First-principles data

| Compound | Space group | Case | Method | Remark | Result | lab value |
|---|---|---|---|---|---|---|
| As | Pm-3m | - | PBE | - | bulk elastic modulus 78 GPa | As (R-3m): bulk modulus = 41.2 GPa (single crystal, single-crystal X-ray diffraction in helium at room temperature) |
| ordered PbS₀.₂Se₀.₈ | I4/mmm | - | PBEsol | - | Hill-averaged shear modulus GH 30.65 GPa; aggregate Young's modulus Y (VRH) 77.52 GPa; C11 94.11 GPa; C12 58.02 GPa; C13 12.38 GPa | - |
| TiPt₃Si₄ | Pm | -1.5% biaxial strain in the (001) plane | PBE | - | d_max from Pt to its first coordination shell 3.117 angstrom; relative change in the (001) interplanar spacing 1.604 % | - |
| W₂Re₂S₃Te₅ | Pm | - | rev-vdW-DF2 | - | average volume per atom 22.6 Å³/atom | - |
| BaSrZr₂O₆ | P4/mmm | - | r2SCAN | - | average volume per atom 14.6 Å³/atom | - |
| Fe2SeTe | - | sheet | MACE-MPA-0 (machine-learned potential) | - | E_form -0.15 eV/atom | - |
| InAlPSb | R3m | +2% uniaxial strain along [11-20] | PBE | without LO-TO splitting | maximum zone-center phonon frequency (no LO-TO splitting) 398 1/cm | - |
| CuAlMo₂Se₈ | P2 | - | PET-MAD-S 1.6 (machine-learned potential) | - | lowest q = 0 optical phonon frequency ν_opt (minus sign if imaginary) -118.2 1/cm | - |
| NaAgH2O2 | Pma2 | +2.4% biaxial strain in the (010) plane | PBEsol | - | average volume per atom 10.5 Å³/atom | - |
| Mo₃CrN₄ | P3̄m1 | +1.6% uniaxial strain along [1-100] | PBEsol | - | N(E) within ~0.2 eV of EF 0.571 states/eV per atom; strain energy Es 3.779 meV/atom; longitudinal stress in uniaxial tension (+) or compression (−) 7.920 GPa | - |
| MgV2O6 | C2/m | -0.8% uniaxial strain along [100] | PBEsol | - | cell parameter a 9.799 angstrom; b 3.472 angstrom; unit-cell parameter c 6.994 angstrom; mass per unit volume 3.137 g/cm³; average nearest-neighbour interatomic distance 1.736 angstrom; minimum distance from Mg to its nearest neighbors 2.024 angstrom | MgV2O6 (C2/m): a = 9.279, b = 3.502, c = 6.731 Å (powder, X-ray diffraction, on the paper's own axes) |
| half-Heusler lithium zinc phosphide | - | +2% biaxial strain in the (001) plane | HSE06@PBE | - | calculated minimum direct energy gap 2.124 eV | - |
| hexagonal cadmium sulfide | - | - | PET-MAD-S 1.6 (machine-learned potential) | - | lowest q = 0 optical phonon frequency ν_opt (minus sign if imaginary) 40.82 1/cm | - |
| cesium scandium molybdate (CsScMo₂O₈) | P3̄m1 | +1% uniaxial strain along [1-100] | r2SCAN | - | me* 1.16 m0 | - |
| Sn₃Si₂GeS₁₂ | P2 | at 2.5 GPa | PBEsol | - | me* 0.80 m0 | - |
| TiMoSe₄ | P6̄m2 | +1.5% uniaxial strain along [0001], other dimensions held | r2SCAN | - | N(E) within ~0.2 eV of EF 0.147 states/eV per atom | - |
| tellurium-I | - | - | PET-OMAD-S (machine-learned potential) | - | average volume per atom 31.9 Å³/atom | volume = 34.00 Å³/atom (diffraction) |
| TaW₃Si₈ | C2/m | - | PET-MAD-S 1.6 (machine-learned potential) | - | Hill-averaged shear modulus GH 166.2 GPa; aggregate Young's modulus Y (VRH) 385.2 GPa | - |
| zinc germanium nitride (ZnGeN₂) | R3̄m | +0.5% biaxial strain in the (10-10) plane | PBEsol | - | cell parameter a 2.954 angstrom; unit-cell parameter c 15.15 angstrom; mass per unit volume 7.197 g/cm³; average nearest-neighbour interatomic distance 2.074 angstrom; minimum distance from N to its nearest neighbors 2.029 angstrom; d_max from N to its first coordination shell 2.227 angstrom | - |
| PbSiCSn | P3m1 | - | PBE | - | average volume per atom 20.1 Å³/atom | - |
| AgNaSe | Pnma | - | PET-OMat-S (machine-learned potential) | - | lowest q = 0 optical phonon frequency ν_opt (minus sign if imaginary) 33.84 1/cm | - |
| NaTlO | P63mc | +1% biaxial strain in the (0001) plane, other dimensions held | PBE0@PBE | - | calculated minimum direct energy gap 3.361 eV | - |
| Pt2CdSe3 | P-3m1 | - | PET-OMat-S (machine-learned potential) | - | average volume per atom 21.8 Å³/atom | - |
| ordered Ga₁.₅Al₀.₅O₃ | Cm | -1% uniaxial strain along [010] | PBEsol | - | harmonic mean of the directional hole effective masses 3.140 m0; strain energy Es 0.999 meV/atom; longitudinal stress in uniaxial tension (+) or compression (−) -2.915 GPa | - |